Computed values

HSE06 predicts that TiO<sub>2</sub> (No. 137) has a computed smallest direct gap of 4.047 eV. Experiment gives TiO2 (anatase, I41/amd) a smallest direct gap of 3.98 eV (experiment quoted from earlier work).

WC gives Cs<sub>2</sub>SnBr<sub>3</sub>I<sub>3</sub> (No. 160) (remark: doubtful) a hole mass (harmonic mean over directions) of 0.801 m_e.

LDA gives WGeSi (Cm) (+1% uniaxial strain along [010]) a computed band gap of 0.00 eV.

PBE gives Ti<sub>2</sub>Co<sub>3</sub>Al<sub>3</sub> (No. 115) (-0.75% isotropic strain within the (001) plane) a lattice constant a of 3.666 Å, a lattice constant c of 7.879 Å, a density of 5.543 g/cm³, a mean distance to the nearest neighbour of 2.594 Å, a shortest distance from Ti to its first shell of neighbours of 2.592 Å and a longest distance from Ti to its first shell of neighbours of 2.748 Å.